Computed values

RuAs4 [P21/c], +2% biaxial strain in the (100) plane, other dimensions held | LAK (remark: doubtful: the k-points may have missed a band edge, or a crossing of bands) | calculated band gap: 0.41 eV
GaIn2SbAs2 [P3m1, no. 156], [0001] axis strained uniaxially by +1.6% | SevenNet-0 (machine-learned potential) | average volume per atom: 30.0 A^3/atom
AlBiO3 [R3m, no. 160] | DFT (PBE) | calculated band gap: 2.54 eV
NaNO3 [R32], +6.75% shear strain between [1-100] and [0001] | DFT (PBE) | static relative permittivity: 7.0; vs observed: unstrained NaNO3 (R-3c): static permittivity = 6.85 (powder, 292 K, radio-frequency dielectric measurement)
VZr6Te2 [P-62m, no. 189] | DFT-LDA | density ρ: 7.689 g/cm3 | mean nearest-neighbour (NN) spacing: 2.795 Å | lattice constant a: 7.683 Å | unit-cell edge length c: 3.606 Å | average nearest-neighbor distance at the 6-coordinate V site: 2.598 Å
Ru4HgPb [P-6m2] | MACE-MPA-0 (machine-learned potential) | stiffness matrix element C44: 22.07 GPa
MoFeCa2Sb4 [P-4m2, no. 115], pressure: 6 GPa | r2SCAN meta-GGA | total magnetic moment per atom: 0.33 μB/atom
Si2C3 [I-4m2, no. 119], +1.8% shear, axes [110] and [001] | DFT (PBE) | strain-induced change in total energy: 2.238 meV atom⁻¹ | τ_shear: 4.167 GPa
L12 Pt3Lu | rSCAN | calculated band gap: 0.00 eV
CaMg2Br6, sheet | PW91 | E_vac − E_VBM: 7.43 eV
barium indium oxide [I4/mmm, no. 139] | DFT-LDA (remark: doubtful: it includes the strain energy of another functional's geometry) | formation energy: -2.27 eV per atom
Mo4S4Se3Te [P3m1, no. 156], +0.75% biaxial strain parallel to (0001) | GFN1-xTB (tight binding) (remark: doubtful: it relaxed to a cell whose proportions differ from the given one's by over 8%) | average volume per atom: 19.1 A^3/atom
SrMnPb2 [I4/mmm] | r2SCAN meta-GGA (remark: not the ground state) | average volume per atom: 30.5 A^3/atom
WPtTe4 [P2/m, no. 10] | DFT (PBE) | D(E) averaged from about 0.2 eV below to about 0.2 eV above EF: 0.615 states/eV per atom
Mg2HgSeTe2 [P3m1, no. 156], -1.2% biaxial strain parallel to (0001) | PET-OMAD-S+D3(BJ) (machine-learned potential) | average volume per atom: 29.8 A^3/atom
linnaeite (cobalt(II,III) sulfide), +1.6% strain along the [001] axis, no transverse cell relaxation | DFT (PBE) | calculated band gap: 0.00 eV